First-principles data

MgZnIn4O8 (space group F-43m), -3% biaxial strain in the (001) plane; PET-OMat-S (machine-learned potential); V/N: 13 Å³/atom
Sr$_2$SnZrO$_6$ (space group Amm2, No. 38), at a pressure of 4 GPa; PBE; electron band mass: 0.32 m_0
SrZrRu$_6$Si$_4$ (space group P6/mmm, No. 191), at a pressure of 4 GPa; MACE-MPA-0 (machine-learned potential); V/N: 16 Å³/atom
cubic WO$_3$; PBEsol; compression modulus: 247 GPa; vs measured: WO3 (P21/c): bulk modulus 27 GPa
MoSiC$_2$ (space group P6$_3$mc, No. 186); PET-OMat-S (machine-learned potential); V/N: 12 Å³/atom
TiVGe$_4$ (space group F222, No. 22), [010] axis strained uniaxially by +2%; r2SCAN; near-Fermi-level density of states (DOS, window half-width ≈ 0.2 eV): 0.440 states/eV per atom; strain energy: 4.252 meV per atom; longitudinal stress in uniaxial tension (+) or compression (−): 4.133 GPa
ZnTe, ε$_{biax}$ = -3% in the (110) plane; r²SCAN+D3(BJ); V/N: 27 Å³/atom; vs measured: unstrained ZnTe (F-43m): volume 28.22 Å³/atom (diffraction)
In$_5$P$_2$As$_2$Sb (space group I$\bar{4}$m2, No. 119); GFN1-xTB (tight binding); V/N: 29 Å³/atom
Mo6GaAs (space group Pm-3), -2% biaxial strain in the (001) plane; PET-MAD-S 1.6 (machine-learned potential); strain energy: 17.64 meV per atom; mean in-plane stress σ$_∥$ (positive = tensile): -9.964 GPa
NiAs-type CrTe (space group P6$_3$/mmc, No. 194), AFM stacking of FM (0001) layers; PBEsol; V/N: 21 Å³/atom; vs measured: CrTe (P63/mmc): volume 21.31 Å³/atom (diffraction)
Ba$_2$LiGaO$_4$ (space group P4/mmm, No. 123), lattice parameters set to Ba$_2$LiInO$_4$ values; PBEsol; mean nearest-neighbor separation: 2.168 Å; Ga-site bond length averaged over the 6 nearest neighbours: 2.124 Å
ordered MoS$_{0.25}$Se$_{1.75}$ (space group Pm, No. 6), [100] axis strained uniaxially by +1.2%; PBE+D3(BJ) (remark: doubtful); electron band mass: 0.57 m_0
CoFePt$_2$Ni$_4$ (space group Pmmm, No. 47); MACE-MPA-0 (machine-learned potential); V/N: 12 Å³/atom
BaSc$_2$SnO$_6$ (space group R32, No. 155), at a pressure of 12 GPa; PBEsol; ΔV/V: -7.801 %
W2Cr5N7 (space group P-6m2); LDA; near-Fermi-level density of states (DOS, window half-width ≈ 0.4 eV): 0.760 states/eV per atom
ordered Cu$_3$P$_{1.5}$As$_{0.5}$ (space group R$\bar{3}$m, No. 166); PBEsol; calculated energy band gap: 0.0 eV
Chevrel-phase LiMo6Se8 (space group R-3), +3% uniaxial strain along [1-100], other dimensions held; PBEsol (remark: doubtful); near-Fermi-level density of states (DOS, window half-width ≈ 0.4 eV): 0.553 states/eV per atom
CrCdSTe (space group P3m1), -0.5% uniaxial strain along [1-100]; PET-OMat-S (machine-learned potential); V/N: 22 Å³/atom
K$_3$VO$_4$ (space group I$\bar{4}$2m, No. 121); PBEsol; calculated energy band gap: 3.8 eV
elpasolite Rb$_2$NaCrF$_6$; PBE; magnetization M: 0.3 Bohr magnetons per atom
wurtzite CdSe; PBE; C$_{33}$: 74.59 GPa; C$_{44}$: 12.71 GPa; VRH Poisson's ratio: 0.353; speed of sound (longitudinal, polycrystalline): 3.501 km s⁻¹; v$_t$ (polycrystal): 1.669 km s⁻¹; Debye temperature from elastic constants: 179.8 K; vs measured: C33 83.6 GPa (single crystal, 298 K), C44 13.2 GPa, Poisson's ratio 0.37, longitudinal speed of sound 3.68 km/s (polycrystal, 295 K, ultrasonic pulse-echo), transverse speed of sound 1.622 km/s (polycrystal, 295 K, ultrasonic pulse-echo), Debye temperature 181 K
Pd$_3$Fe (space group R$\bar{3}$m, No. 166), lattice parameters set to Ni$_3$Fe values; WC; near-Fermi-level density of states (DOS, window half-width ≈ 0.2 eV): 1.034 states/eV per atom; average electron speed at the Fermi level: 4.132 10⁵ m/s; DOS spin polarization near E$_F$: 18.40 %; maximum atom-resolved spin moment: 2.275 μB; vs measured: unstrained Pd3Fe (AuCu3 type, Pm-3m): ordered moment 2.73 μB (for Fe, literature value, atomic order possibly incomplete)
Sc$_2$GaN$_3$ (space group P$\bar{3}$m1, No. 164), ε$_{biax}$ = +0.5% in the (0001) plane; PBEsol (remark: without LO-TO splitting); highest optical phonon frequency at Γ: 643 cm^-1
Ga (space group Cmce, No. 64); PBEsol; softest optical mode frequency at q = 0 (negative if unstable): 74.05 cm^-1
SnO$_2$ (space group P6$_2$22, No. 180); SCAN; calculated lowest direct band-gap energy E$_{dir}$: 2.588 eV; vs measured: SnO2 (rutile, P42/mnm): band gap 3.7 eV
tetragonal perovskite BaTiO$_3$; PBE; softest optical mode frequency at q = 0 (negative if unstable): -131.9 cm^-1; ⟨ε$_∞$⟩: 5.825; mean long-wavelength refractive index: 2.413; linear birefringence (e-ray index minus o-ray index): -0.223; vs measured: electronic permittivity 5.3 (tetragonal perovskite, single crystal, ellipsometry), refractive index 2.4 (average), size of the birefringence 0.097 (single crystal, at 450 nm)
Mg$_2$SnSiN$_4$ (space group I$\bar{4}$, No. 82), ε$_{biax}$ = +1.5% in the (100) plane; PET-OMat-S (machine-learned potential); V/N: 13 Å³/atom
Al$_2$Cu (space group P$\bar{3}$m1, No. 164), ε$_{biax}$ = +4.5% in the (11$\bar{2}$0) plane; EAM (force field) (remark: doubtful: it relaxed to a cell whose proportions differ from the given one's by over 8%); softest optical mode frequency at q = 0 (negative if unstable): 73.81 cm^-1
RhCo4Ni (space group P3m1), at 2 GPa; PBE; magnetization M: 1.3 Bohr magnetons per atom
cubic CaZrO$_3$; PBE; electron band mass: 0.53 m_0
Y$_2$Sc$_2$InN$_5$ (space group R3m, No. 160); PBEsol; orientationally averaged effective hole mass (harmonic average): 0.414 m_0
HfZrSn$_2$O$_8$ (space group C2/m, No. 12); WC (remark: doubtful: it includes the strain energy of another functional's geometry); ΔH$_f$: -2.7 eV/atom